Calculated properties

When OsTe2 (Pa-3) is measured, the volume is 21.81 Å³/atom (diffraction). At the r²SCAN+rVV10 level, OsTe2 in Pnnm shows a V/N of 23 Å^3/atom.

At the PBE0 level, SrClF<sub>3</sub> in P-6m2, #187 shows a theoretical smallest direct gap of 5.88 eV, a theoretical SOC-corrected band gap of 5.79 eV, a theoretical density of 3.10 g/cm³ and an energy relative to competing phases of 93 meV per atom.

According to r²SCAN, Li16O7 in Fm-3m has a theoretical band gap E<sub>g</sub> of 2.3 eV.

According to r²SCAN, Hf<sub>3</sub>S<sub>4</sub> in Amm2, #38 has a theoretical density of 8.20 g/cm³, an E<sub>coh</sub> per atom of 6.12 eV atom⁻¹ and a density of states at the Fermi level of 0.306 per eV per atom.

According to GGA-PBEsol, NiMn<sub>5</sub>N<sub>5</sub> in P4/mmm, #123 has a theoretical density of 6.95 g/cm³, an energy relative to competing phases of 78 meV per atom and a density of states at the Fermi level of 0.38 per eV per atom.

According to r²SCAN, harmonic, NiMoN<sub>2</sub> in P6<sub>3</sub>/mmc, #194 has a volumetric heat capacity at 298 K in the harmonic approximation (r2SCAN) of 3.2 MJ/(m³·K).

According to r²SCAN+rVV10, Sc<sub>5</sub>Os<sub>2</sub>In<sub>4</sub> in Pbam, #55 has an ω<sub>p</sub>,max of 4.46 eV and a ratio of the highest to the intermediate plasma energy ħω_p of 1.6.

At the r²SCAN level, Co<sub>3</sub>Ge<sub>2</sub>Sb in P6/mmm, #191 shows a formation energy from the elements of 0.0 eV atom⁻¹.

According to G0W0 from r²SCAN, HfSe in P-6m2, #187 has an excited-electron lifetime at 2 eV from one-shot GW of 13.2 fs, a G0W0 electron inelastic mean free path at 2 eV of 7.8 nm, a G0W0 electron inelastic mean free path at 5 eV of 1.1 nm, a hot-hole lifetime at 2 eV (G0W0) of 11.8 fs and an inelastic mean free path (IMFP) of 2 eV holes from G₀W₀ of 5.0 nm.

According to strained cells' stresses (r²SCAN), Sn<sub>2</sub>GeTe<sub>3</sub> in P3m1, #156 (temperature: 600, bands: hse06, carriers: electrons, doping: 19) has a P-wave modulus M as provided to AMSET of 57 GPa.

At the r²SCAN level, Sr<sub>5</sub>Ge<sub>2</sub>N<sub>6</sub> in C2/c, #15 shows a formation energy from the elements of -0.8 eV atom⁻¹.

At the phonons alone in r²SCAN, at 300 K level, Ni<sub>3</sub>In<sub>2</sub>Sn in P6/mmm, #191 shows an electronic mean free path ℓ at T = 300 K calculated with r²SCAN of 14.2 nm.

According to r²SCAN with the gap of HSE06, with independent particles, Ti6IrNbO16 in C2/m (gap: HSE06, wavelength: 248, period: 100, width: 30, height: 150) has a refractive index n of the film at 248 nm of 2.92 and a film k at 248 nm of 1.32.

According to HSE, NaAgAs<sub>2</sub>Se<sub>4</sub> in Pc, #7 has a theoretical smallest direct gap of 1.46 eV.

According to an optimally tuned hybrid (PBE-based, with a spin-orbit correction), HgAl<sub>2</sub>Te<sub>4</sub> in Pc, #7 has a theoretical E<sub>g</sub>,dir − E<sub>g</sub>,fund (OT hybrid functional) of 0.07 eV.

According to Boltzmann equation in r²SCAN, Be<sub>4</sub>O<sub>3</sub>(SeO<sub>4</sub>) in P1, #1 has an off-diagonal fraction κ<sub>OD</sub>/κ<sub>L</sub> at 300 K (BTE, r2SCAN) of 7.62 %, a r2SCAN Boltzmann-equation mean phonon linewidth relative to frequency at 300 K of 2.32 % and an isotropic average of the lattice thermal conductivity at 300 K at the r2SCAN level of 6.2 W/m·K.

At the anisotropic Eliashberg theory in r²SCAN level, LiCuBe<sub>6</sub>Al in I4<sub>1</sub>md, #109 shows a Tc within anisotropic Migdal-Eliashberg theory at the r2SCAN level of 0.8 K.

According to r²SCAN+rVV10, Hg8Mo3O13 in P2/c has a wavenumber of the lowest optical phonon at the Γ point of 13 cm^-1 and a highest Γ-point phonon frequency including LO–TO splitting of 926 cm^-1.

At the r²SCANh level, MoBO3 in R-3c shows a net magnetic moment μ of 0.0 Bohr magnetons per atom.

At the HSE level, MgTi<sub>10</sub>WO<sub>24</sub> in Immm, #71 shows a net magnetic moment μ of 0.0 Bohr magnetons per atom.

Measurements on AlN (P63mc) find a volume of 10.43 Å³/atom (diffraction). According to r²SCAN, 2H-AlN has a V/N of 10 Å^3/atom.

At the Meep, on r²SCAN with the gap of HSE06 level, ScAuSi in F-43m, #216 shows an extinction ratio of the wire grid at 365 nm of 41.7 dB and a wire-grid transmittance T at λ = 365 nm of 63 %.

According to HSE06 with spin-orbit coupling, K2BaHgSb2 in Pmc21 has a Rashba parameter at the conduction band minimum (HSE06) of 1.24 eV Å, a single-axis share of the spin texture at the conduction band minimum in HSE06 of 100 %, an overall weight of one spin axis in the CB-edge spin texture with the HSE06 hybrid functional of 100 %, a valence-band-edge valley splitting calculated with HSE06 of 0.000 meV and a HSE06 lowest direct band gap minus fundamental band gap, both including spin–orbit coupling of 0.00 eV.

According to HSE, LiAgCdSnSe<sub>4</sub> in I-4, #82 has a theoretical smallest direct gap of 1.60 eV.